First-principles data

formula  space group  case  method  remark  volume [Å3/atom]  experimental value
triclinic SiH3F2NOS  P-1  pressurized to 0.5 GPa  r2SCAN+D3(BJ)-ATM  -  12.7  -
trigonal Ni5Cu4Ge2Sb  P3m1  -  MACE-MPA-0 (machine-learned potential)  doubtful: the cells may differ in a second way, such as a distortion that only some of them made, so their differences needn't come from the stated change  12.6  -
USb2  P4/nmm  -  MACE-MPA-0 (machine-learned potential)  -  26.8  volume 26.59 Å³/atom (diffraction)
tetragonal HfZrNi2Si4  P4mm  -  DFT-HSE06  -  14.9  -
rhombohedral Te  R-3  pressurized to 1.5 GPa  rev-vdW-DF2  -  32.3  Te (P3121) at ambient pressure: volume 33.94 Å³/atom (diffraction)
cubic K2SnCl6  Fm-3m  -2% biaxial strain in the (001) plane  DFT-PBEsol  -  26.6  unstrained K2SnCl6 (Fm-3m): volume 27.45 Å³/atom (diffraction)
orthorhombic ZrV2C2  Immm  -  DFT-PBEsol  -  12.1  -
rhombohedral Mg2LaTaO6  R-3  uniaxial strain ∥ [11-20]: +2%  DFT-HSE06  -  12.9  -
alpha-CF4  C2/c  -  PET-OMAD-S+D3(BJ) (machine-learned potential)  -  14.8  volume 13.28 Å³/atom (diffraction)
hexagonal Cu6InSn  P-6m2  -  DFT (LDA)  -  13.4  -
WCo2Zn  P4/mmm  -1.6% biaxial strain in the (001) plane  DFT-PBEsol  -  11.9  -
rhombohedral Cu6Ge  R-3m  -  DFT-r2SCAN  -  12.0  -
tetragonal TiAu2Al  P4/mmm  -  DFT-PBEsol  -  16.2  -
monoclinic SbAs3Se6  P2_1/m  uniaxial strain ∥ [100]: +0.8%  PET-OMAD-S+D3(BJ) (machine-learned potential)  -  22.7  -
Si2CGe  C2/m  -  DFT-r2SCAN  doubtful: a label or description may not fit the structure that was computed  16.3  -
triclinic C5H4N2O3Se2  P-1  pressurized to 2 GPa  PET-MAD-S 1.6+D3(BJ) (machine-learned potential)  -  10.5  -